At the LDA level, HfSSe (P3m1, trigonal) shows a calculated minimum vertical band gap of 1.405 eV.
According to B3LYP, MgS (P63mc) has a calculated minimum vertical band gap of 5.009 eV.
According to LDA, ScIn$_{2}$GaN$_{4}$ (Cm, monoclinic) has a calculated minimum vertical band gap of 0.872 eV.
According to PBEsol, tetragonal BaPbO$_{3}$ (remark: doubtful: the gap is so narrow that the bands may be crossed or inverted) has a calculated minimum vertical band gap of 0.096 eV.
At the LDA level, zircon-type ScPO4 (I41/amd) shows a calculated minimum vertical band gap of 5.006 eV.
According to HSE06@PBE, NaLiBa2As2 (P-62m) (+3% biaxial strain in the (10-10) plane) has a calculated minimum vertical band gap of 1.460 eV.
According to r²SCAN+rVV10, Pb3Ti2SnO9 (Cm) (+1.5% shear strain between [001] and [010]) has a calculated minimum vertical band gap of 3.001 eV.
According to HSE06, an isolated sheet of WMoS$_{4}$ (in-plane ε$_{xx}$ = ε$_{yy}$ = +1.5%) has a calculated minimum vertical band gap of 2.050 eV.
According to PBEsol0, Zn$_{3}$HgSeTe$_{3}$ (R3m, rhombohedral) has a calculated minimum vertical band gap of 1.324 eV.
At the BLYP level, PbHfSi2O8 (Imm2) shows a calculated minimum vertical band gap of 1.306 eV.
At the GW (G0W0 from PBE) level, SrPbZrTiO$_{6}$ (P4mm, tetragonal) (ε_[001] = +3%, uniaxial) shows a calculated minimum vertical band gap of 4.189 eV.
According to GW (G0W0 from PBE), ε-FeSi (ε_[001] = -3%, uniaxial) (remark: doubtful: the step to a band edge, which was taken from another method's bands, may not hold here) has a calculated minimum vertical band gap of 0.156 eV. As measured, unstrained FeSi (cubic FeSi (B20), P213) has a smallest direct gap of 0.07 eV (single crystal, 7 K, spectroscopic ellipsometry).